DFT results

| Compound | Space group | Case | Functional | Remark | Result | expt. |
|---|---|---|---|---|---|---|
| β-AuSe | - | neutral Se monovacancy (V_{Se}), 36-atom host supercell | r2SCAN+D3(BJ) | - | DOS within ~0.4 eV of EF 0.201 states/eV per atom | - |
| hexagonal BiNa3 | P6_3/mmc | - | DFT-HSE06 | - | calculated maximum gap around the Fermi energy 0.237 eV; calculated energy separation between the highest filled and lowest empty states 0.237 eV | BiNa3 (P63/mmc): band gap 0.3 eV (film, 2 layers, 5 K, scanning tunnelling spectroscopy) |
| galena (PbS) | Fm-3m | (110) surface, 10.4 Å film | SevenNet-l3i5 (machine-learned potential) | - | γ_surf 0.41 J/m2 | - |
| PdPt3 | Pm-3m | (111) surface, 11.4 Å film | LDA (VWN) | - | DOS within ~0.2 eV of EF 2.018 states/eV per atom | - |
| tetragonal ClFe2P | P4mm | - | DFT (LDA) | doubtful | ΔHf -0.25 eV per atom | - |
| monoclinic strontium zinc tungsten oxide Sr2ZnWO6(0 1 0) surface | P2_1/c | 8.4 Å thick | DFT-PBEsol | - | calculated band gap 2.32 eV | - |
| monoclinic scandium indium aluminum nitride ScInAlN3 | Cc | - | HSE03 | - | calculated maximum gap around the Fermi energy 3.181 eV; calculated energy separation between the highest filled and lowest empty states 3.181 eV | - |
| PbCaTiRuO6 | I-4 | - | DFT-PBE | doubtful: the cell and its end members may not have kept one structure | E_mix (ref. PbCaRu2O6 and PbCaTi2O6, both I-42m) -8.545 meV/atom | - |
| hexagonal gallium scandium nitride Ga2ScN3 | P6_3mc | substitutional Si on the N site (Si_{N}) (next to 3 Ga and 1 Sc), 1 out of 24 | SevenNet-l3i5 (machine-learned potential) | - | substitution energy 3.60 eV | - |
| triclinic Sb6SeTe8 | P1 | neutral Sb monovacancy (V_{Sb}) (site 1 of 6), 30-atom host supercell | PBE+D3(BJ) | - | mean outward relaxation of the nearest neighbours around the defect -0.056 Å; maximum displacement of a host atom from its unrelaxed position 0.243 Å | - |
| IrBi2 | P21/c | - | DFT-PBEsol | - | lattice parameter along the a axis 6.901 Å; lattice constant b 6.807 Å; lattice parameter c 6.997 Å; density 13.75 g/cm³; mean nearest-neighbor separation 2.713 Å; ∠(a, c) of the conventional cell 116.3 ° | a = 6.901, b = 6.788, c = 6.962 Å (powder, cell quoted from ICSD 424397, on the paper's own axes) |
| HSi4 | - | atomically thin sheet | HSE06@PBE | - | calculated band gap 1.60 eV | - |
| monoclinic GeNi2Si(1 0 0) surface | P2_1 | 9.1 Å thick | RPBE | - | work function 4.35 eV | - |
| cubic strontium calcium platinum oxide SrCaPt6O8 | Pm-3 | - | MACE-MPA-0 (machine-learned potential) | - | GH 59.34 GPa; Young's modulus (Voigt–Reuss–Hill average) 160.6 GPa; maximum phonon frequency at Γ (simulation cell) 519.9 cm⁻¹; E_mix (ref. CaPt3O4 and SrPt3O4, both Pm-3n) -5.456 meV/atom; polycrystalline Poisson's ratio ν (Hill average) 0.353; longitudinal sound speed in the polycrystalline material 4.733 km/s | - |
| trigonal CHfN2Ti2(10-10) surface | P-3m1 | 8.0 Å thick | DFT-r2SCAN | - | DOS within ~0.2 eV of EF 0.376 states/eV per atom | - |
| orthorhombic GeS2Sn | Pmc2_1 | atomically thin sheet, 1-layer | DFT (LDA) | - | ΔHf -0.37 eV per atom | - |
| rhombohedral lithium iron cobalt oxide Li2FeCoO4 | R-3m | substitutional Zn on the Li site (Zn_{Li}), 1 out of 8 | DFT-PBEsol | - | substitution energy 2.67 eV | - |
| MnP-type GePt(0 0 1) surface | Pnma | 12.3 Å thick | SCAN | doubtful | DOS within ~0.2 eV of EF 0.327 states/eV per atom | - |
| rhombohedral indium gallium oxide InGaO3 | R3c | - | MACE-MPA-0 (machine-learned potential) | - | bulk modulus K 162 GPa | - |
| AgBiS2 | R-3m | (11-20) surface, 8.0 Å film | HSE06@PBE | - | ionisation energy 5.16 eV | - |
| trigonal copper zinc sulfide CuZnS2(11-20) surface | P3m1 | 5.5 Å thick | DFT-PBEsol | - | γ_surf 0.60 J/m2 | - |
| rhombohedral W-Mo compound WMo3(0001) surface | R-3m | 4.5 Å thick | MACE-MPA-0 (machine-learned potential) | - | γ_surf 3.25 J/m2 | - |
| rhombohedral BeCSiTe | R3m | atomically thin sheet, 2-layer | DFT (LDA) | doubtful | work function 5.20 eV | - |
| Pd2GeSi | Pmc21 | (010) surface, 12.5 Å film | DFT-PBE | - | mean nearest-neighbor separation 2.462 Å; slab thickness between the outermost nuclei 11.30 Å; shortest interatomic distance 2.380 Å | - |